Simulation summary

Crystal	Space group	System	Method	Remark	Volume [Å³/atom]	observed
Al4CoCuNi2	Pmmm, orthorhombic	+1.5% [001] uniaxial strain	PET-OMat-S (machine-learned potential)	-	12.2	-
rocksalt cobalt monohydride	-	-	DFT-PBE	-	6.4	-
O8Sb2Zn3	P21/c, monoclinic	-	revPBE+D3(BJ)	-	13.4	-
Cu4Pt	Immm, orthorhombic	-	EAM (force field)	doubtful: it relaxed to a cell whose proportions differ from the given one's by over 8%	11.9	-
ordered LaNiGa1.5Al0.5	Amm2, orthorhombic	under biaxial strain of +3% in the (010) plane	MACE-MPA-0 (machine-learned potential)	-	21.0	-
BaSrTiRuO6	P4mm	-0.75% biaxial strain in the (110) plane	CHGNet 0.3.0 (machine-learned potential)	-	12.8	-
HfNbO6Pb2	P4/mmm, tetragonal	at 9 GPa	revPBE	-	13.6	-
AlLu2Mg	Fm-3m, cubic	-	DFT-PBEsol	-	22.4	-
ordered In0.75Ga0.25Te0.875S0.125	Amm2, orthorhombic	at 3 GPa	DFT-r2SCAN	-	28.1	-
arsenic pentafluoride (AsF5)	I4/m, tetragonal	at 1.5 GPa	SevenNet-l3i5+D3(BJ) (machine-learned potential)	-	12.6	AsF5 (P63/mmc) at ambient pressure: volume 15.42 Å³/atom (diffraction)
MoSeTe	Pm, monoclinic	under biaxial strain of +1.6% in the (001) plane	vdW-DF-C09	-	23.5	-
CdCl2-type cobalt(II) chloride	-	-	rev-vdW-DF2	-	19.9	volume 21.09 Å³/atom (diffraction)
ordered In0.5Ga0.5As	P3m1, trigonal	-	PET-MAD-S 1.6 (machine-learned potential)	-	25.7	-
Br2IRbSn	P4/mmm, tetragonal	-	PBE+SOC	-	43.2	-
Ba2O6SnTi	P4/mmm, tetragonal	-	SCAN	-	13.4	-
lead sesquioxide (Pb2O3)	Cmcm, orthorhombic	-	DFT (LDA)	-	14.9	Pb2O3 (P21/c): volume 15.28 Å³/atom (diffraction)
wurtzite cadmium telluride	-	-	DFT-PBEsol	-	34.2	CdTe (F-43m): volume 34.01 Å³/atom (diffraction)
B4CrEr	Pbam, orthorhombic	-	DFT-PBE	-	9.6	-
CoNiRu2Si8	P4mm, tetragonal	at 3 GPa	DFT-PBE	-	13.8	-
FPZn2	P-6m2, hexagonal	-	DFT-PBEsol	-	16.4	-
FeCo3Ni3Ge	P4mm	-2.4% uniaxial strain along [100]	DFT-PBEsol	-	10.7	-
N3NbTi2	P-3m1, trigonal	-	DFT-PBE	-	10.0	-
cassiterite (stannic oxide)	-	-	DFT-PBE	-	12.5	volume 11.92 Å³/atom (diffraction)
ordered Sn0.875Si0.125	P3m1, trigonal	under biaxial strain of +0.75% in the (10-10) plane	DFT-r2SCAN	-	33.6	-
ordered Zr0.75Ti0.25O2	P4/mmm, tetragonal	-	DFT (LDA)	-	10.2	-
C2V3	Pnma, orthorhombic	-	DFT-PBE	-	9.6	-
ordered GeS0.25Te0.75	Pm, monoclinic	under biaxial strain of +0.75% in the (001) plane	rev-vdW-DF2	-	26.8	-
antifluorite Mg2Sn	Fm-3m	at 4.5 GPa	DFT (LDA)	-	23.1	Mg2Sn (Fm-3m) at ambient pressure: volume 25.73 Å³/atom (diffraction)
cadmium germanium phosphide (CdGeP2)	R3m, rhombohedral	-	PBE+D3(BJ)	-	22.8	CdGeP2 (I-42d): volume 22.15 Å³/atom (diffraction)
AgZr2	I4/mmm, tetragonal	-	DFT-r2SCAN	-	21.3	volume 21.08 Å³/atom (diffraction)
AsBa2BiCd2F2	P4mm, tetragonal	under biaxial strain of -0.5% in the (001) plane	DFT-PBE	-	25.7	-
AsBrHgMg	P3m1, trigonal	-	DFT (LDA)	-	29.3	-